Sn₂N₂S (space group Immm) by PBEsol -> volume 16.8 Å³ per atom
Cd4HgS5 (space group I-4m2) by Stillinger-Weber (force field) -> volume 24.9 Å³ per atom
BaSrTi2O6 (space group Imm2), +2.4% biaxial strain in the (010) plane by PBE -> volume 13.3 Å³ per atom
tungsten carbide (space group R3m), biaxially strained by -3.6% in the (0001) plane by rev-vdW-DF2 -> volume 10.0 Å³ per atom [measured: unstrained WC (P-6m2): volume = 10.32 Å³/atom (diffraction)]
Fe3CoPt3Ni5 (space group Pmm2), -1.5% biaxial strain in the (001) plane by PBE -> volume 12.3 Å³ per atom
Ge₂Si (space group C2/m), biaxially strained by -0.5% in the (010) plane by PBEsol -> volume 21.8 Å³ per atom
B2 TaRu by LDA -> volume 15.1 Å³ per atom [measured: volume = 16.19 Å³/atom (diffraction)]
Au₃TaS₂Te₂ (space group Cmm2) by SCAN -> volume 27.1 Å³ per atom
alpha-CsCl (space group Pm-3m), +1% biaxial strain in the (111) plane by revPBE+D3 -> volume 39.2 Å³ per atom [measured: unstrained CsCl (Pm-3m): volume = 35.04 Å³/atom (diffraction)]
Sr₂ScTaO₆ (space group Amm2) by MACE-MPA-0 (machine-learned potential) -> volume 13.8 Å³ per atom
RuCoIr₂Si₈ (space group P2/m), under uniaxial strain of -3% in the [010] direction by PET-OMAD-S (machine-learned potential) -> volume 14.4 Å³ per atom
SnO (space group Pmn21) by rVV10 -> volume 19.7 Å³ per atom [measured: SnO (P4/nmm): volume = 17.46 Å³/atom (diffraction)]
InGaO3 (space group Cm), +3.6% biaxial strain in the (001) plane by PBEsol -> volume 12.7 Å³ per atom [measured: unstrained InGaO3 (P63/mmc): volume = 11.42 Å³/atom (diffraction)]
CuAsCl₄ (space group C2/m) by r2SCAN+D3(BJ)-ATM -> volume 23.0 Å³ per atom
ordered W₀.₇₅Mo₀.₂₅N (space group Pmm2) by PET-MAD-S 1.6 (machine-learned potential) -> volume 10.1 Å³ per atom
ordered GaAs₀.₇₅Sb₀.₂₅ (space group Cm) by GFN1-xTB (tight binding) -> volume 25.3 Å³ per atom